- orthorhombic inverse perovskite Ca₃SiO in Pnma, orthorhombic, Hᵢ defect: r2SCAN, against HSE06's band edges H⁺ interstitial formation energy at the valence band edge 0.68 eV
- CuIn in Pnma: DFT (r2SCAN) calculated bandgap energy 0.0 eV
- ZrSnS3 in Pnma: DFT (r2SCAN) calculated E_g^dir 1.26 eV, calculated band gap with SOC 1.26 eV; vs observed: band gap 1.21 eV (powder, optical measurement)
- Ag8Cd15Al8IrO32 in I-4: DFT (r2SCAN) calculated bandgap energy 0.0 eV
- BaAu₂O₄ in I4₁/a, tetragonal, start: r²SCAN: G0W0 from r2SCAN minimum over k of E_c(k) − E_v(k) in r2SCAN-based G0W0 3.19 eV, E_g,dir − E_g (G0W0 on r2SCAN) 0.03 eV
- Li₈Hg in I4/mmm, tetragonal, (001)-oriented surface: DFT (r2SCAN) surface energy γ 0.5 J m-2
- BeGeN2 in Pna21: DFT (r2SCAN) calculated bandgap energy 4.0 eV; vs observed: BeGeN2 (Pmc21): band gap 4.9 eV (powder, diffuse reflectance)
- YBiGeO5 in Pbca: DFT (r2SCAN) rigidity modulus 55 GPa, modulus of elasticity 142 GPa
- Ti₄VSi₃ in P3̄1m, trigonal, (101̄2)-oriented surface: DFT (r2SCAN) surface energy γ 2.2 J m-2
- Y2GeAs in Cmcm: r2SCAN+rVV10 ΔH_f -1.4 eV atom⁻¹
- LaAlTeO₆ in P312, trigonal, (101̄0)-oriented surface: DFT (r2SCAN) surface energy γ 1.3 J m-2
- CaDyNi₄P₄ in P4/mmm, tetragonal, (001)-oriented surface, slab: large: DFT (r2SCAN) r²SCAN ΔE_ads(S) -1.75 eV